1. MgHOF (Pnma), P_O center, substituted fraction x = 1/8: DD-RSH-CAM calculated largest eigenvalue gap in the neighborhood of the Fermi level 4.310 eV, calculated E_LUMO − E_HOMO 4.310 eV, total spin moment per cell 1 Bohr magnetons, highest spin moment of any atom 0.392 Bohr magnetons
2. CsSrN9 (C2/c), neutral Sr vacancy, 44-atom cell: DFT-HSE06 calculated largest eigenvalue gap in the neighborhood of the Fermi level 3.960 eV, calculated E_LUMO − E_HOMO 1.222 eV, total spin moment per cell 2 Bohr magnetons, highest spin moment of any atom 0.196 Bohr magnetons
3. Ca7Mg2N6 (C2/m), P substituting for N (5-fold site), 1 in 12: HISS calculated largest eigenvalue gap in the neighborhood of the Fermi level 2.721 eV, calculated E_LUMO − E_HOMO 2.721 eV
4. In3GaSe4 (indium gallium selenide) (R3m), Bi_Se center (site 3 of 4), substituted fraction x = 1/16: r2SCAN+D3(BJ)-ATM calculated largest eigenvalue gap in the neighborhood of the Fermi level 0.441 eV, calculated E_LUMO − E_HOMO 0.000 eV
5. Na3InP2O8 (C2/m), Sn_P center, substituted fraction x = 1/8: DFT-HSE06 calculated largest eigenvalue gap in the neighborhood of the Fermi level 2.489 eV, calculated E_LUMO − E_HOMO 2.346 eV, total spin moment per cell 1 Bohr magnetons, highest spin moment of any atom 0.796 Bohr magnetons
6. KCr3S5 (potassium chromium sulfide) (C2/m), neutral V_Cr center (site 4 of 4), 36-atom simulation cell: ωB97X (remark: not the ground state; doubtful) calculated largest eigenvalue gap in the neighborhood of the Fermi level 4.724 eV, calculated E_LUMO − E_HOMO 4.724 eV, total spin moment per cell 30 Bohr magnetons
7. TiPtS4 (P-3m1): HSE06+D3(BJ) calculated largest eigenvalue gap in the neighborhood of the Fermi level 0.707 eV, calculated E_LUMO − E_HOMO 0.707 eV
8. PbCd2ZnSe4 (lead cadmium zinc selenide) (Cm), Cu_Zn center, substituted fraction x = 1/4: DFT-HSE06 (remark: doubtful: the k-mesh, or the interpolation on it, may be too coarse) calculated largest eigenvalue gap in the neighborhood of the Fermi level 0.698 eV
9. Sr2ScSbO6 (I4/m): LC-ωPBE calculated largest eigenvalue gap in the neighborhood of the Fermi level 11.33 eV, calculated E_LUMO − E_HOMO 11.33 eV
10. In3Ga2Al3P8 (Cm), Ru substituting for Ga (site 1 of 2), 1 in 4: DFT-HSE06 (remark: doubtful: a missing or small moment may come from starting with too little spin, or none) calculated largest eigenvalue gap in the neighborhood of the Fermi level 0.348 eV, calculated E_LUMO − E_HOMO 0.000 eV, total spin moment per cell 0.000 Bohr magnetons, highest spin moment of any atom 0.000 Bohr magnetons
11. SnGe6STe6 (Cm), neutral V_Ge center (site 3 of 6), 42-atom simulation cell: DFT (LDA) calculated largest eigenvalue gap in the neighborhood of the Fermi level 0.344 eV, calculated E_LUMO − E_HOMO 0.000 eV
12. thallium(I) orthoborate (Tl3BO3) (P63/m): DD-RSH-CAM calculated largest eigenvalue gap in the neighborhood of the Fermi level 2.409 eV, calculated E_LUMO − E_HOMO 2.409 eV
13. anticotunnite lithia, Au_Li center (4-fold site), substituted fraction x = 1/32: Hartree-Fock (remark: doubtful: the cell isn't fully relaxed) calculated largest eigenvalue gap in the neighborhood of the Fermi level 13.04 eV, calculated E_LUMO − E_HOMO 13.04 eV [measured: undoped Li2O (Fm-3m): band gap 8.0 eV]
14. Cs3KS2 (cesium potassium sulfide) (P-4m2), Bi_S center, substituted fraction x = 1/8: DFT-HSE06 calculated largest eigenvalue gap in the neighborhood of the Fermi level 0.952 eV, calculated E_LUMO − E_HOMO 0.952 eV, total spin moment per cell 1 Bohr magnetons
15. ScGeTaO6 (P42nm), Cd_Sc center, substituted fraction x = 1/4: r2SCAN+rVV10 calculated largest eigenvalue gap in the neighborhood of the Fermi level 3.048 eV, calculated E_LUMO − E_HOMO 0.000 eV
16. SrLa2ZrO6 (strontium lanthanum zirconium oxide) (R3): TPSSh calculated largest eigenvalue gap in the neighborhood of the Fermi level 5.263 eV, calculated E_LUMO − E_HOMO 5.263 eV
17. MgCd4S3Te2 (I-4m2): PBE0+SOC calculated largest eigenvalue gap in the neighborhood of the Fermi level 2.163 eV, calculated E_LUMO − E_HOMO 2.163 eV
18. zinc(II) oxide (ZnO) (R3m), neutral V_Zn center (site 3 of 3), 24-atom simulation cell: optB88-vdW (remark: doubtful: the moment doesn't fit the electron count, so bands are partly filled on this k-mesh) calculated largest eigenvalue gap in the neighborhood of the Fermi level 1.030 eV, calculated E_LUMO − E_HOMO 0.000 eV [measured: undoped ZnO (P63mc): band gap 3.34 eV]
19. NaLiS (P4/nmm), Pb substituting for Na, 25% Pb: MGGAC calculated largest eigenvalue gap in the neighborhood of the Fermi level 1.417 eV, calculated E_LUMO − E_HOMO 0.000 eV
20. CdHgZn6Te8 (cadmium mercury zinc telluride) (Cm): DFT-HSE06 calculated largest eigenvalue gap in the neighborhood of the Fermi level 1.503 eV, calculated E_LUMO − E_HOMO 1.503 eV
21. B-vanadia (C2/c): TM calculated largest eigenvalue gap in the neighborhood of the Fermi level 1.478 eV, calculated E_LUMO − E_HOMO 1.478 eV [measured: V2O5 (Pmmn): band gap 2.35 eV]
22. RbTlC2O6 (R-3), neutral Tl vacancy, 40-atom cell: DFT-HSE06 calculated largest eigenvalue gap in the neighborhood of the Fermi level 2.538 eV, calculated E_LUMO − E_HOMO 0.000 eV, total spin moment per cell 3 Bohr magnetons, highest spin moment of any atom 0.194 Bohr magnetons
23. Rb4AuBr3 (rubidium gold bromide) (Cmmm): HSE12s calculated largest eigenvalue gap in the neighborhood of the Fermi level 3.670 eV, calculated E_LUMO − E_HOMO 3.670 eV
24. LiTlZnSe2 (lithium thallium zinc selenide) (P3m1): DD-r2SCANH calculated largest eigenvalue gap in the neighborhood of the Fermi level 1.771 eV, calculated E_LUMO − E_HOMO 1.771 eV